| Formula | Space group | System | Method | Remark | Result | experimental value |
|---|---|---|---|---|---|---|
| Na4O4Ti | P-1, #2 | - | HSE06 hybrid DFT | - | high-frequency dielectric constant 2.59; refractive index 1.61; n_max − n_min 0.023; below-bandgap Fresnel reflectance 0.055; optical polarizability 10.4 Å³ per formula unit | - |
| AgLaMg | P-62m, #189 | - | r2SCAN meta-GGA | - | plasma frequency along the a axis 2.7 eV; Drude plasma energy ħω_p in the c direction 3.9 eV | - |
| Ba3O7Zr2 | I4/mmm, #139 | holes | r2SCAN+SOC | - | thermoelectric power (TEP) at 900 K with doping of 1e+18 per cubic centimetre 876 μV/K; thermoelectric power (TEP) at 900 K with doping of 1e+19 per cubic centimetre 678 μV/K; thermoelectric power (TEP) at 900 K with doping of 1e+20 per cubic centimetre 479 μV/K; thermoelectric power (TEP) at 900 K with doping of 1e+21 per cubic centimetre 281 μV/K | - |
| BiLuO3 | C2/c, #15 | electrons | HSE06+SOC | - | (S²σ/τ)_max at T = 300 K subject to abs(S) ≥ 100 μV/K 3.6 ×10¹⁰ W/(m K² s); (S²σ/τ)_max at T = 600 K subject to abs(S) ≥ 100 μV/K 14 ×10¹⁰ W/(m K² s) | - |
| PbFCl-type FNdS | - | at 300 K | r2SCAN meta-GGA | - | phonon frequency below which 50% of the heat is carried for a grain size of 100 nm 82 cm⁻¹; phonon frequency below which 90% of the heat is carried for a grain size of 100 nm 222 cm⁻¹ | - |
| orthorhombic antiperovskite Ca3OSi | Pnma, #62 | electrons | r2SCAN+SOC | The undoped crystal's own electrons and holes change the coefficient by 10 μV/K or more up to 10¹⁸ per cm³ at 600 K and up to 10¹⁹ at 900 K, and the second set's often at heavier doping and lower temperature too. Those values, of which some even have their sign reversed, hang on the gap, and on giving electrons and holes the same relaxation time. r2SCAN usually makes a gap too narrow. HSE06 gives these bands a gap of 0.62 eV | thermoelectric power (TEP) at 600 K with doping of 1e+18 per cubic centimetre -184 μV/K; thermoelectric power (TEP) at 600 K with doping of 1e+19 per cubic centimetre -258 μV/K; thermoelectric power (TEP) at 600 K with doping of 1e+20 per cubic centimetre -112 μV/K | - |
| CuAu-ordered AsGa2P | P-4m2, #115 | at 600 K | r2SCAN meta-GGA | - | upper cut-off frequency enclosing 50% of the integrated spectral thermal conductivity κ(ω) 55 cm⁻¹; upper cut-off frequency enclosing 90% of the integrated spectral thermal conductivity κ(ω) 117 cm⁻¹ | - |
| BaS3 | P2_12_12, #18 | at 300 K | r2SCAN+rVV10 | - | phonon frequency below which 50% of the heat is carried for a grain size of 100 nm 43 cm⁻¹; phonon frequency below which 90% of the heat is carried for a grain size of 100 nm 122 cm⁻¹ | - |
| AgCuCr2O4 | P-6m2 | - | r2SCAN+U and HSE06 | - | high-frequency dielectric constant 5.73; ionic dielectric constant ε_ion 3.06; refractive index 2.39; n_max − n_min 0.193; below-bandgap Fresnel reflectance 0.169; optical polarizability 13.4 Å³ per formula unit | - |
| B20 CoSi | - | - | r2SCAN meta-GGA | - | mean phonon frequency 291 cm⁻¹; Θ_D from the first moment of the phonon DOS 559 K; largest phonon band gap 0 cm⁻¹; zero-point energy (ZPE) 54.2 meV per atom; specific heat c_v at 298 K 0.483 J g⁻¹ K⁻¹ | Debye temperature 625 K (single crystal, from elastic constants, from measured low-temperature elastic constants) |
| Ag2HgSe2SnTe2 | C2, #5 | - | r2SCAN+rVV10 | may be too low, without LO-TO splitting | frequency of the highest phonon mode 229 cm⁻¹ | - |
| scheelite-type SrMoO4 | I41/a | - | r2SCAN meta-GGA | - | mean on-site force constant Φ_ii of Sr 107 N/m; mean on-site force constant Φ_ii of Mo 938 N/m; mean on-site force constant Φ_ii of O 248 N/m | - |